IrO2 in P42/mnm, +2% uniaxial strain along [001]
functional: PET-OMAD-S (machine-learned potential)
remark: without LO-TO splitting
highest-frequency Γ mode without LO–TO splitting: 769 cm⁻¹
experiment: unstrained IrO2 (rutile, P42/mnm): highest zone-centre phonon = 752 cm⁻¹ (A1g, highest of Raman-active modes only, Raman scattering)

AlO6Pb2Ta in Fm-3m, no. 225, at the lattice parameters of Ba2AlTaO6
functional: PBEsol
remark: without LO-TO splitting
highest-frequency Γ mode without LO–TO splitting: 769 cm⁻¹

CdSeTeZn in R3m, no. 160, +1.5% [1-100] uniaxial strain
functional: PET-MAD-S 1.6 (machine-learned potential)
remark: without LO-TO splitting
highest-frequency Γ mode without LO–TO splitting: 202 cm⁻¹

CoFe3Ni4Pt4 in Pmm2, no. 25
functional: PET-OMat-S (machine-learned potential)
remark: without LO-TO splitting
highest-frequency Γ mode without LO–TO splitting: 255 cm⁻¹

CrCuK4S4 in I222, no. 23
functional: PET-OMat-S (machine-learned potential)
remark: without LO-TO splitting
highest-frequency Γ mode without LO–TO splitting: 325 cm⁻¹

SeTeZn2 in P3m1, no. 156, +1.5% biaxial (11-20) strain at constant perpendicular cell length
functional: LDA
remark: without LO-TO splitting
highest-frequency Γ mode without LO–TO splitting: 210 cm⁻¹

rutile MgF2 in P42/mnm
functional: PBE
remark: without LO-TO splitting
highest-frequency Γ mode without LO–TO splitting: 488 cm⁻¹
experiment: highest zone-centre phonon = 511.2 cm⁻¹ (rutile, single crystal, 300 K, Raman spectroscopy)

4H-SZn, biaxial ε∥ = -1.5%, (0001) plane
functional: PBE+D3(BJ)
remark: without LO-TO splitting
highest-frequency Γ mode without LO–TO splitting: 358 cm⁻¹
experiment: unstrained SZn (F-43m): highest zone-centre phonon = 277 cm⁻¹ (Raman scattering at room temperature)

Cl3In, 2D sheet, at the lattice parameters of InBr3
functional: BLYP
remark: without LO-TO splitting
highest-frequency Γ mode without LO–TO splitting: 248 cm⁻¹

ZnSiN2 in P3m1, at 9 GPa
functional: PBE+D2
remark: without LO-TO splitting
highest-frequency Γ mode without LO–TO splitting: 1044 cm⁻¹

CdPbTe2 in P3m1, no. 156
functional: PET-OMAD-S (machine-learned potential)
remark: without LO-TO splitting
highest-frequency Γ mode without LO–TO splitting: 143 cm⁻¹

CoNiPd in I4mm, no. 107
functional: MACE-MPA-0 (machine-learned potential)
remark: without LO-TO splitting
highest-frequency Γ mode without LO–TO splitting: 231 cm⁻¹

InLiO2 in I4_1/amd, no. 141, biaxial ε∥ = -2.4%, (001) plane
functional: PBEsol
remark: without LO-TO splitting
highest-frequency Γ mode without LO–TO splitting: 612 cm⁻¹

C8PbSi7 in P3m1, no. 156, at 10 gigapascals
functional: PBEsol
remark: without LO-TO splitting
highest-frequency Γ mode without LO–TO splitting: 977 cm⁻¹

Bi2SeTe2 in R-3m, no. 166
functional: LDA
remark: without LO-TO splitting
highest-frequency Γ mode without LO–TO splitting: 153 cm⁻¹
experiment: highest zone-centre phonon = 154.6 cm⁻¹ (ordered tetradymite, quintuple layers Te-Bi-Se-Bi-Te, single crystal, 10 K, Raman scattering)

w-BN, biaxial ε∥ = +1.2%, (0001) plane
functional: PET-OMAD-S (machine-learned potential)
remark: without LO-TO splitting
highest-frequency Γ mode without LO–TO splitting: 1106 cm⁻¹
experiment: unstrained BN (hexagonal, AA' stacking, P63/mmc): highest zone-centre phonon = 1367 cm⁻¹ (infrared spectroscopy)

ZrTi3NbN5 in I4mm
functional: PET-OMat-S (machine-learned potential)
remark: without LO-TO splitting
highest-frequency Γ mode without LO–TO splitting: 592 cm⁻¹

Mg3O4Zn in Pm-3m, no. 221, shear strain of +1.2% between the [001] and [110] directions
functional: PET-OMAD-S (machine-learned potential)
remark: without LO-TO splitting
highest-frequency Γ mode without LO–TO splitting: 522 cm⁻¹

B1 CNb, -2.4% biaxial (001) strain at constant perpendicular cell length
functional: PBEsol
remark: without LO-TO splitting
highest-frequency Γ mode without LO–TO splitting: 623 cm⁻¹
experiment: unstrained CNb (Fm-3m): zone-centre TO phonon = 17 THz (zone-centre optical mode, TO and LO not distinguished)

WMoN2 in P3m1
functional: r2SCAN
remark: without LO-TO splitting
highest-frequency Γ mode without LO–TO splitting: 724 cm⁻¹

AlGa2In2Sb5 in Imm2, no. 44
functional: PBE+D3(BJ)
remark: without LO-TO splitting
highest-frequency Γ mode without LO–TO splitting: 311 cm⁻¹

zinc-blende BeO
functional: PBE
remark: without LO-TO splitting
highest-frequency Γ mode without LO–TO splitting: 703 cm⁻¹
experiment: BeO (bromellite, P63mc): highest zone-centre phonon = 1097 cm⁻¹ (Raman)

CrSi2 in P6_422, no. 181, -2.25% biaxial (0001) strain at constant perpendicular cell length
functional: r2SCAN
remark: without LO-TO splitting
highest-frequency Γ mode without LO–TO splitting: 522 cm⁻¹
experiment: CrSi2 (P6222): highest zone-centre phonon = 456 cm⁻¹ (the highest Raman-active mode, at 295 K, by Raman spectroscopy, on a single crystal)

FeSeTe in Pmn2_1, no. 31
functional: PET-OMat-S (machine-learned potential)
remark: without LO-TO splitting
highest-frequency Γ mode without LO–TO splitting: 275 cm⁻¹